{"compound": "trirutile V₂WO₆", "method": "r2SCAN meta-GGA", "formation energy per atom [eV/atom]": -2.54}
{"compound": "Sc5C", "space_group": "C2/m", "method": "r2SCAN meta-GGA", "highest magnetic moment on any atom [Bohr magnetons]": 0.58, "magnetization [T]": 0.00, "absolute spin polarisation at the Fermi level [%]": 0.00, "magnetic energy difference ΔE = E_other − E_FM (lowest-energy other order) [meV per magnetic atom]": -68}
{"compound": "cubic perovskite BaMoO₃", "space_group": "Pm3̄m, #221", "system": "(100) slab", "method": "r2SCAN meta-GGA", "H₂ adsorption energy ΔE_ads in the molecular state from r2SCAN [eV]": -0.13}
{"compound": "hexagonal MgPdAl", "space_group": "P6₃/mmc, #194", "system": "(101̄2) slab", "method": "r2SCAN meta-GGA", "specific surface energy [J/m2]": 1.02}
{"compound": "rhombohedral Co₄AlGe₃", "space_group": "R3, #146", "system": "(011̄2) slab", "method": "r2SCAN meta-GGA", "specific surface energy [J/m2]": 1.56}
{"compound": "orthorhombic Y₂Rh₂Al", "space_group": "Immm, #71", "method": "r2SCAN meta-GGA", "minimum swap energy ΔE_swap over pairs of unlike atoms [eV]": 1.85}
{"compound": "rhombohedral MnNi₄Ga₃", "space_group": "R3̄m, #166", "method": "r2SCAN, harmonic", "lowest zone-centre optical mode frequency calculated with r2SCAN (negative if imaginary) [cm^-1]": 82, "highest zone-centre mode frequency from r²SCAN, neglecting LO–TO splitting [cm^-1]": 251, "softest cell-doubling zone-boundary phonon in r2SCAN (imaginary frequencies given as negative) [cm^-1]": 51, "most negative vibrational frequency with the r2SCAN meta-GGA (0 if all frequencies are real) [cm^-1]": 0, "upper limit of the r2SCAN phonon spectrum [cm^-1]": 267, "phonon DOS centroid (r2SCAN) [cm^-1]": 170}
{"compound": "Bi2O2(TeO3)", "space_group": "Aem2", "system": "(100) surface", "method": "HSE06, as a correction to r2SCAN+rVV10", "IP (HSE06) [eV]": 5.87, "depth of the HSE06 conduction band edge below the vacuum level at the most stable surface [eV]": 2.72}
{"compound": "rhombohedral Y₆RuO₁₂", "space_group": "R3̄, #148", "method": "HSE06 hybrid DFT", "calculated bandgap energy [eV]": 1.08}
{"compound": "ThCo2Ni3", "space_group": "Cmmm", "method": "r2SCAN meta-GGA", "cell volume per atom [Å3/atom]": 13.9}
{"compound": "orthorhombic ZnGa", "space_group": "Cmcm, #63", "system": "(021) slab", "method": "r2SCAN meta-GGA", "work function φ [eV]": 4.20}
{"compound": "tetragonal ordered In₀.₅Ga₀.₅Bi", "space_group": "I4̄2d, #122", "method": "r2SCAN meta-GGA", "shear modulus [GPa]": 20, "Young's modulus of elasticity [GPa]": 52}
{"compound": "orthorhombic LaYO3", "space_group": "Pnma", "method": "HSE06 (on a learned potential's structures, which DFT didn't relax again where its forces were small, with any size correction from that potential's own relaxations, and in HSE06's lattice)", "copper interstitial migration energy along the most favorable pathway (HSE06) [eV]": 0.298}
{"compound": "TaGe2", "space_group": "P6222", "system": "(0001) surface", "method": "r2SCAN meta-GGA", "H₂ adsorption energy ΔE_ads in the molecular state from r2SCAN [eV]": -0.62}
{"compound": "Hf7ZrO16", "space_group": "P-1", "method": "r2SCAN+rVV10", "total magnetic moment per atom [μB/atom]": 0.00}
{"compound": "orthorhombic Sr₅Bi₂O₂", "space_group": "Ima2, #46", "system": "(110) slab", "method": "r2SCAN meta-GGA", "specific surface energy [J/m2]": 0.61}
{"compound": "tetragonal La₂Ni₄ZnSi₃", "space_group": "P4mm, #99", "method": "r2SCAN meta-GGA", "crystallographic density D_x [g/cm³]": 6.64, "cohesive energy [eV/atom]": 4.84, "N(E_F) [per eV per atom]": 0.718}
{"compound": "tetragonal AgVN₂", "space_group": "I4̄2d, #122", "system": "(213) slab", "method": "r2SCAN meta-GGA", "remark": "may be polar", "specific surface energy [J/m2]": 1.68}
{"compound": "orthorhombic MgAgAl", "space_group": "Amm2, #38", "system": "(120) slab", "method": "r2SCAN meta-GGA", "work function φ [eV]": 4.00}
{"compound": "orthorhombic Y₆Co₂Ga", "space_group": "Immm, #71", "system": "neutral V_Y defect", "method": "r2SCAN meta-GGA", "change in net magnetic moment per vacancy [Bohr magnetons]": 0.39}
{"compound": "LiNiVO4", "space_group": "P4322", "system": "(100) surface", "method": "r2SCAN meta-GGA", "specific surface energy [J/m2]": 1.04}
{"compound": "cubic V₂RuOs", "space_group": "Fm3̄m, #225", "method": "r2SCAN meta-GGA", "highest magnetic moment on any atom [Bohr magnetons]": 0.87, "magnetization [T]": 0.33, "absolute spin polarisation at the Fermi level [%]": 71, "magnetic energy difference ΔE = E_other − E_FM (lowest-energy other order) [meV per magnetic atom]": 48}
{"compound": "orthorhombic MoNiB₂", "space_group": "Pnma, #62", "system": "(210) slab, without spin polarization", "method": "r2SCAN meta-GGA", "specific surface energy [J/m2]": 2.57}
{"compound": "orthorhombic Rb₂Se₃", "space_group": "Cmc2₁, #36", "method": "r2SCAN+rVV10", "cell volume per atom [Å3/atom]": 33.1, "experiment": "volume = 34.02 Å³/atom (diffraction)"}
{"compound": "α-KGdW₂O₈", "method": "r2SCAN+U", "calculated bandgap energy [eV]": 4.19, "experiment": "band gap = 4.05 eV"}
{"compound": "orthorhombic RbCu₂TaSe₄", "space_group": "Ama2, #40", "method": "HSE06 hybrid DFT", "calculated minimum vertical gap between the valence and conduction bands [eV]": 2.61, "calculated E_g^SOC [eV]": 2.56}
{"compound": "Pu2Ni2Sn", "space_group": "P4/mbm", "method": "r2SCAN meta-GGA", "formation energy per atom [eV/atom]": -0.40}
{"compound": "orthorhombic Pd₄Sn", "space_group": "Cmmm, #65", "method": "r2SCAN meta-GGA", "total magnetic moment per atom [μB/atom]": 0.00}
{"compound": "triclinic CdBiSb", "space_group": "P1, #1", "method": "RPBE", "remark": "on (010)", "double-layer capacitance (RPBE) [μF/cm²]": 15.5, "RPBE potential of zero charge U_PZC [V]": -0.83}
{"compound": "monoclinic ordered CdSnSb₀.₅P₁.₅", "space_group": "C2, #5", "system": "(111̄) slab", "method": "r2SCAN+rVV10", "specific surface energy [J/m2]": 0.72}
{"compound": "La2Zn5Sn", "space_group": "Cmcm", "method": "r2SCAN+rVV10", "crystallographic density D_x [g/cm³]": 7.06, "decomposition energy ΔE_d (compound minus competing phases) [meV/atom]": -1, "cohesive energy [eV/atom]": 3.07, "N(E_F) [per eV per atom]": 0.47}
{"compound": "tetragonal ScZr₂In", "space_group": "P4/mmm, #123", "method": "r2SCAN meta-GGA", "incompressibility [GPa]": 85}